PBEsol predicts that TaTi2 [Cmmm] has a lowest optical phonon at the zone centre (negative if imaginary) of -88.38 cm⁻¹.
PBEsol predicts that CdNa2KH5 [Immm] has a transverse speed of sound in a polycrystal of 2.465 km/s and an elastic Debye temperature of 335.4 K.
HSE06 predicts that LaRu2Al2 [I4/mmm] has a calculated band gap of 0.00 eV.
PBEsol gives LuNa3Br6 [R3] a static dielectric constant of 6.9.
r2SCAN gives SnZn2Pb4Te7 [R3m] (remark: doubtful: the gap is so narrow that the bands may be crossed or inverted) a calculated smallest direct gap of 0.425 eV.
TPSS predicts that NaZr2PTe2 [R-3m] (on the lattice of NaZr2AsTe2) has a density of states within about 0.2 eV of the Fermi level of 0.304 states/eV per atom.
SevenNet-l3i5 (machine-learned potential) predicts that NbHfF6 [Fm-3m] has a formation energy of -3.11 eV/atom.
WC gives CdNaKTe2 [I-4m2] a formation energy of -0.78 eV/atom.
LDA gives vanadium(IV) sulfide [R3m] (-1.2% uniaxial strain along [1-100]) a net magnetic moment of 0.00 μB/atom.
LDA predicts that VCdAg2Te4 [I-42m] (-0.5% uniaxial strain along [001]) has a net magnetic moment of 0.12 μB/atom.
HSE06 gives Ba2Te2SeS [P1] (+1.2% biaxial strain in the (001) plane) a calculated band gap of 1.42 eV.
r2SCAN predicts that Cu2LiSi [Fm-3m] (at 15 GPa) has a volume of 10.5 Å³/atom. Experiment gives Cu2LiSi (Fm-3m) at ambient pressure a volume of 12.04 Å³/atom (diffraction).
r2SCAN gives ordered Mg0.5Zn0.5Te [P-4m2] (+1.5% biaxial strain in the (100) plane, other dimensions held) a mean distance to the nearest neighbour of 2.722 Å, a shortest distance from Te to its first shell of neighbours of 2.690 Å and a longest distance from Te to its first shell of neighbours of 2.811 Å.
r2SCAN predicts that Ag2Cs3I [P4/mmm] has a lattice constant a of 4.518 Å, a lattice constant c of 13.51 Å, a density of 4.465 g/cm³, a mean distance to the nearest neighbour of 3.891 Å and a mean distance from Ag to its 14 nearest neighbours of 4.149 Å.
MACE-MPA-0 (machine-learned potential) predicts that Sc2GeSi2 [P4/mbm] has a lowest optical phonon at the zone centre (negative if imaginary) of 47.98 cm⁻¹.
MACE-MPA-0 (machine-learned potential) predicts that AgAu [P4/nmm] has a formation energy of -0.03 eV/atom. Measurements on Ag0.5Au0.5 (alloy, Fm-3m) find a formation enthalpy of -0.95 kcal/mol, or -0.0412 eV/atom (solid solution).